Calculated properties

As measured, C4N5S3 (P-1) at ambient pressure has a volume of 13.91 Å³/atom (293 K, diffraction). With r²SCAN+D3(BJ), we obtain for C4N5S3 [P-1, No. 2] (P = 1.5 GPa) a volume of 13 Å³/atom. Calculations on CuNiPdSb [Pmmm, No. 47] with HSE06 hybrid DFT yield a volume of 14 Å³/atom. With DFT (PBEsol), we obtain for Ni2Sc7Te2 [Imm2, No. 44] (-3% [100] uniaxial strain) a volume of 21 Å³/atom. Experimentally, Ni3Sn (P63/mmc) at ambient pressure has a volume of 12.89 Å³/atom (diffraction). With r2SCAN meta-GGA, we obtain for hexagonal Ni3Sn (P = 2 GPa) a volume of 12 Å³/atom. With rigid-ion Morse (force field), we obtain for Ba2O8SnTi2 [C2/m, No. 12] a volume of 16 Å³/atom. Calculations on SrCaPd2CuGe3 [P1] (+2% uniaxial strain along [001]) with HSE06 hybrid DFT yield a volume of 21 Å³/atom. Calculations on Co3Cu6Ni2Rh [I4/mmm, No. 139] with DFT (PBEsol) yield a volume of 11 Å³/atom. Calculations on AsPSb2Ti4 [P2/m, No. 10] with PET-OMAD-S (machine-learned potential) yield a volume of 18 Å³/atom. With HSE06 hybrid DFT, we obtain for F3In2P3Sc2 [C2, No. 5] (+1.5% [010] uniaxial strain) a volume of 21 Å³/atom. Calculations on Mo2Ni2W [I4mm, No. 107] with r2SCAN meta-GGA yield a volume of 14 Å³/atom. In the lab, unstrained ZnSiO3 (C2/c) shows a volume of 11.05 Å³/atom (diffraction). With rigid-ion Morse (force field), we obtain for zinc metasilicate [R32, No. 155] (-1.5% isotropic strain within the (0001) plane) a volume of 9 Å³/atom. With r²SCAN+rVV10, we obtain for GePd8 [I4/mmm, No. 139] a volume of 15 Å³/atom. Calculations on CoLiSnTi [F-43m, No. 216] with HSE06 hybrid DFT yield a volume of 14 Å³/atom. With DFT (PBEsol), we obtain for O8TiZr3 [P-43m, No. 215] (+2.4% isotropic strain within the (001) plane) a volume of 11 Å³/atom. Measurements on AsO2 (Pnma) at ambient pressure find a volume of 13.63 Å³/atom (diffraction). Calculations on arsenic dioxide [Pmna, No. 53] (P = 6 GPa) with rev-vdW-DF2 yield a volume of 12 Å³/atom. With rev-vdW-DF2, we obtain for α-carbon monoxide [P2_13, No. 198] (-2.4% [001] uniaxial strain) (remark: doubtful: two programs disagree under rev-vdW-DF2) a volume of 21 Å³/atom. Calculations on AuPd3 [Cmmm, No. 65] (P = 3 GPa) with optB88-vdW yield a volume of 16 Å³/atom. Measurements on unstrained FeGa3 (P42/mnm) find a volume of 16.07 Å³/atom (diffraction). With MACE-MPA-0+D3(BJ) (machine-learned potential), we obtain for iron trigallide [P4_2/mnm, No. 136] (-1.5% [100] uniaxial strain) a volume of 15 Å³/atom. With r2SCAN meta-GGA, we obtain for MgSiB4 [Cmmm] a volume of 9 Å³/atom. Calculations on GeSSnTe [R3m, No. 160] with DFT (PBEsol) yield a volume of 25 Å³/atom. With DFT (PBEsol), we obtain for Ba2CoS6U [Fm-3m, No. 225] a volume of 22 Å³/atom. As measured, C10H12O8 (P-1) has a volume of 9.93 Å³/atom (295 K, diffraction). With PET-OMat-S+D3(BJ) (machine-learned potential), we obtain for C10H12O8 [P-1] a volume of 10 Å³/atom. With SevenNet-l3i5 (machine-learned potential), we obtain for Nb3Ta5 [P4/mmm, No. 123] (+1.5% isotropic strain within the (001) plane) a volume of 18 Å³/atom. Calculations on F6LiTiTl [P312, No. 149] (+1.5% isotropic strain within the (0001) plane) with HSE06 hybrid DFT yield a volume of 17 Å³/atom. With PET-OMat-S (machine-learned potential), we obtain for CrMn2Ni [Fm-3m] a volume of 12 Å³/atom. With PET-OMat-S (machine-learned potential), we obtain for NbPd3Ta [P4mm, No. 99] a volume of 16 Å³/atom. Calculations on Ti6CoAg [I4/mmm] with HSE06 hybrid DFT yield a volume of 16 Å³/atom. Calculations on NiTi2Zn5 [I4/mmm, No. 139] (-0.5% isotropic strain within the (110) plane) with r2SCAN meta-GGA yield a volume of 14 Å³/atom. With DFT-LDA, we obtain for Co2ZrSi2 [I4/mmm] a volume of 13 Å³/atom. With HSE06 hybrid DFT, we obtain for Co2MnNi6 [C2/m] a volume of 12 Å³/atom. Calculations on BaAg2SnSe3Te [P1] with HSE06 hybrid DFT yield a volume of 30 Å³/atom. With PET-OMat-S (machine-learned potential), we obtain for Fe4Ni3 [I4/mmm, No. 139] a volume of 11 Å³/atom.